{"formula": "cadmium chloride CdCl2", "sg": "R-3m, rhombohedral", "xc": "HSE06", "calculated bandgap [eV]": 4.9, "experiment": "band gap 6.4 eV (single crystal, near-normal-incidence reflectance)"}
{"formula": "PdSeO4", "sg": "C2/c, monoclinic", "xc": "HSE06", "calculated bandgap [eV]": 3.3}
{"formula": "Eu2H3Br", "sg": "P-3m1, trigonal", "xc": "r²SCAN", "calculated bandgap [eV]": 0.3}
{"formula": "LiBiTeO6", "sg": "R3", "xc": "optB86b-vdW", "calculated bandgap [eV]": 1.4}
{"formula": "radium actinium rhodium oxide Ra3AcRhO6", "sg": "R-3c, rhombohedral", "xc": "r²SCAN", "calculated bandgap [eV]": 2.0}
{"formula": "ordered Cs0.2K0.8F", "sg": "I4/m, tetragonal", "xc": "r²SCAN", "calculated bandgap [eV]": 6.1}
{"formula": "zinc oxide ZnO", "sg": "P4_2/mnm, tetragonal", "xc": "HSE06", "calculated bandgap [eV]": 2.5, "experiment": "ZnO (hexagonal): band gap 3.2 eV (300 K, direct)"}
{"formula": "Li2SeO4", "sg": "I-42d, tetragonal", "xc": "GW (G₀W₀@r2SCAN)", "calculated bandgap [eV]": 7.8}
{"formula": "Hf2GeO6", "sg": "I4_1/a, tetragonal", "xc": "an optimally tuned hybrid with spin-orbit coupling", "calculated bandgap [eV]": 6.9}
{"formula": "Ag9GaTeS5", "sg": "P213", "xc": "HSE06", "calculated bandgap [eV]": 1.1}
{"formula": "AlOI", "sg": "Pca21", "xc": "r2SCAN+D4", "calculated bandgap [eV]": 2.3}
{"formula": "BaUO4", "sg": "P21/c", "xc": "HSE06", "calculated bandgap [eV]": 3.8}